Computed values

Q: What does DFT (LDA) give for BN [P-6m2] (+1% biaxial strain in the (0001) plane)?
A: The atomic volume is 8.9 Å³ per atom.
As measured, unstrained BN (F-43m) has a volume of 5.91 Å³/atom (diffraction).

Q: What does PET-OMAD-S (machine-learned potential) give for ordered Ta₀.₂₅Nb₀.₇₅ [Fm3̄m, #225] (+1% biaxial strain parallel to (001))?
A: The atomic volume is 17.7 Å³ per atom.

Task: estimate the DFT-PBEsol result for Fe₄InLiO₈ [F4̄3m, #216] (remark: not the ground state).
Answer: atomic volume 10.8 Å³ per atom

Task: estimate the DFT-PBEsol result for ZrSi₂O₆ [C222, #21] (-3% uniaxial strain parallel to [010]).
Answer: atomic volume 17.0 Å³ per atom

Task: estimate the PBE+D3(BJ) result for AlB3N4 [Pmm2].
Answer: atomic volume 9.8 Å³ per atom

Task: estimate the revPBE result for face-centered cubic Pt.
Answer: atomic volume 15.8 Å³ per atom
As measured, it has a volume of 15.08 Å³/atom (diffraction).

Q: What does CHGNet 0.3.0 (machine-learned potential) give for AlYBi₂O₆ [P4/mmm, #123]?
A: The atomic volume is 13.7 Å³ per atom.

Task: estimate the PBE+D3(BJ) result for ordered MgS₀.₅Se₀.₅ [P4̄m2, #115] (-1.6% uniaxial strain parallel to [001]).
Answer: atomic volume 23.9 Å³ per atom

Q: What does PBE+D3(BJ) give for ordered MoSe₁.₅Te₀.₅ [Pmm2, #25] (-1.5% biaxial strain parallel to (010))?
A: The atomic volume is 20.4 Å³ per atom.

Q: What does RPBE give for AlGa₂PAs₂ [Imm2, #44] (+0.5% biaxial strain parallel to (001))?
A: The atomic volume is 23.6 Å³ per atom.

Task: estimate the PET-MAD-S 1.6 (machine-learned potential) result for Ni₂CoCu₃P₃ [Amm2, #38] (-1% biaxial strain parallel to (010)).
Answer: atomic volume 11.4 Å³ per atom

Task: estimate the rSCAN result for GdNi2B2C [I4/mmm].
Answer: atomic volume 10.8 Å³ per atom

Task: estimate the DFT-PBEsol result for 2H-ZnSe (at 2 gigapascals).
Answer: atomic volume 21.7 Å³ per atom
Experimentally, ZnSe (P63mc) at ambient pressure has a volume of 22.39 Å³/atom (diffraction).

Task: estimate the DFT-PBEsol result for wurtzite AlP.
Answer: atomic volume 20.4 Å³ per atom

Task: estimate the DFT-r2SCAN result for GaCuSiO₄ [I2₁2₁2₁, #24] (at 3 gigapascals).
Answer: atomic volume 11.1 Å³ per atom

Q: What does DFT-r2SCAN give for Ti9Nb [P-6m2]?
A: The atomic volume is 17.4 Å³ per atom.